monoclinic YScSi2O7 (space group #5), +2% biaxial strain in the (001) plane by CHGNet 0.3.0 (machine-learned potential) → mean atomic volume 12.7 A^3/atom
Fe4Co3Pt (space group P4/mmm), +1% biaxial strain in the (100) plane by PET-OMat-S (machine-learned potential) → mean atomic volume 12.2 A^3/atom
tetragonal PbTiO3 (space group P4mm) by r²SCAN → mean atomic volume 12.9 A^3/atom [experiment: volume = 12.63 Å³/atom (diffraction)]
tetragonal NiRh4Al5 (space group #83) by PBE → D(E) averaged from about 0.2 eV below to about 0.2 eV above EF 0.409 states/eV per atom
rhombohedral ordered Sn0.1Ge0.2Si0.7 (space group #160), +1.5% biaxial strain in the (0001) plane by PBE → cell length a 4.045 Å, unit cell dimension c 48.61 Å, D_calc 3.331 g/cc, average distance from each atom to its closest neighbor 2.404 Å, minimum first-shell distance around Ge 2.433 Å, maximum distance from Ge to its first-shell neighbors 2.675 Å
trigonal Ga2NP (space group #156), -4.5% biaxial strain in the (0001) plane by PBE → D(E) averaged from about 0.2 eV below to about 0.2 eV above EF 0.099 states/eV per atom, energy difference ΔE with respect to the unstrained lattice 49.18 meV/atom, average in-plane stress (σxx + σyy)/2 (tensile > 0) -11.27 GPa
trigonal Li2MnN2 (space group #164) by SevenNet-l3i5 (machine-learned potential) (remark: without LO-TO splitting) → maximum zone-center phonon frequency (no LO-TO splitting) 633 1/cm
rhombohedral CdSn2As2 (space group #166) by PBEsol → enthalpy of formation -0.07 eV/atom
triclinic KCrGe3O8 (space group #2) by r²SCAN → magnetic moment 0.23 μ_B/atom
CdZnV2S7 (space group C2) by PBE (remark: doubtful: it includes the strain energy of another functional's geometry) → enthalpy of formation -0.50 eV/atom
trigonal Al2Cu (space group #164), +2% biaxial strain in the (0001) plane by r²SCAN → D(E) averaged from about 0.2 eV below to about 0.2 eV above EF 0.222 states/eV per atom, average in-plane stress (σxx + σyy)/2 (tensile > 0) 4.022 GPa
Cd2ZnS2Se (space group Imm2) by PET-OMat-S (machine-learned potential) → enthalpy of formation -0.68 eV/atom
CaMg3O8 (space group R-3) by PBE → enthalpy of formation -1.70 eV/atom
wurtzite GaN (space group P63mc), -2% uniaxial strain along [0001] by PET-OMAD-S (machine-learned potential) → mean atomic volume 11.2 A^3/atom [experiment: unstrained GaN (P63mc): volume = 11.52 Å³/atom (diffraction)]
2H-CuInO2 (space group P63/mmc) by PBEsol → theoretical smallest direct gap 0.699 eV
Au (space group Fm-3m) by PBEsol → mean atomic volume 17.0 A^3/atom [experiment: volume = 16.88 Å³/atom (293 K, diffraction)]
InAl2BN4 (space group P3m1) by revTPSS → harmonic mean of the directional hole effective masses 0.632 m₀
GaBN2 (space group P3m1), +1.6% biaxial strain in the (0001) plane by r²SCAN → cell length a 2.932 Å, unit cell dimension c 14.30 Å, D_calc 5.079 g/cc, average distance from each atom to its closest neighbor 1.676 Å, minimum first-shell distance around B 1.501 Å, maximum distance from B to its first-shell neighbors 1.530 Å
monoclinic W3S5Se (space group #8), +3% biaxial strain in the (001) plane by PET-OMat-S+D3(BJ) (machine-learned potential) → mean atomic volume 18.8 A^3/atom
tetragonal Hf8N5 (space group #115) by PET-OMat-S (machine-learned potential) → lowest q = 0 optical phonon frequency ν_opt (minus sign if imaginary) 88.99 1/cm
hexagonal NbMoS4 (space group #187), +3% biaxial strain in the (0001) plane by WC → density of states at the Fermi energy 0.481 states/eV per atom
monoclinic Ga3PAs2 (space group #8), +2% uniaxial strain along [010] by PBE → cell length a 6.896 Å, lattice parameter b 12.25 Å, unit cell dimension c 6.897 Å, D_calc 4.702 g/cc, average distance from each atom to its closest neighbor 2.431 Å, minimum first-shell distance around As 2.456 Å
CaY (space group Pm-3m), -1% uniaxial strain along [110] by PBE → D_calc 3.009 g/cc, average distance from each atom to its closest neighbor 3.583 Å, minimum first-shell distance around Ca 3.583 Å, maximum distance from Ca to its first-shell neighbors 3.596 Å, average strain perpendicular to the loading direction 0.363 %
cubic HfNiSi (space group #216), +0.75% uniaxial strain along [001] by PET-OMat-S (machine-learned potential) → mean atomic volume 16.1 A^3/atom